Simulation summary

compound, symmetry, system, theory, remark, calculated band-gap energy [eV], measured
Cd2HfSnO6, C2/m, -, DFT (r2SCAN), -, 2.45, -
FeAlNAs, P3m1, -, DFT (PBE), not the ground state, 0.00, -
HfSi₂O₆, "C222, No. 21", -, hybrid DFT (HSE06), -, 6.57, -
InAlN₂, "P3m1, No. 156", +0.5% uniaxial strain along [0001], PBE0, -, 2.73, "Al0.5In0.5N (alloy, wurtzite, P63mc): optical gap = 2.56 eV (film, sputtered on sapphire, degenerate n-type 10^20-10^21 cm-3, Burstein-Moss shifted)"
Ta₅Ti₂Ru₇, "P4/mmm, No. 123", -, DFT (PBEsol), -, 0.00, -
R8 Si, R-3, -, HSE03, doubtful: the gap is so narrow that the bands may be crossed or inverted, 0.11, Si (diamond-type): band gap = 1.1 eV (indirect)
Ga₂TeSe, "P6₃mc, No. 186", +3% biaxial strain in the (0001) plane, PBE0@PBE, "doubtful: the step to a band edge, which was taken from another method's bands, may not hold here", 0.43, "GaTe0.5Se0.5 (alloy, monoclinic, C2/m): band gap = 1.8 eV (nanostructure, photoluminescence)"
YSc3Al3N7, R3m, -, DFT (PBEsol), doubtful: the gap is so narrow that the bands may be crossed or inverted, 0.07, -
BaZrS₃, "P6₃/mmc, No. 194", on the lattice of BaZrSe3, optB88-vdW, -, 0.33, "unstrained BaZrS3 (distorted perovskite, Pnma): band gap = 1.7 eV (powder, photoluminescence and diffuse reflectance)"
SnGeSi₆, "Pm, No. 6", -0.75% uniaxial strain along [010], DFT (PBEsol), doubtful: the gap is so narrow that the bands may be crossed or inverted, 0.04, -
Cu, "Fd-3m, No. 227", -, DFT (PBEsol), -, 0.00, "Cu (Fm-3m): band gap = 0 eV (a metal, no gap)"
PbI₂, "P4₂/mnm, No. 136", -, hybrid DFT (HSE06), -, 2.71, "PbI2 (hexagonal, P-3m1): band gap = 2.3 eV (300 K, direct)"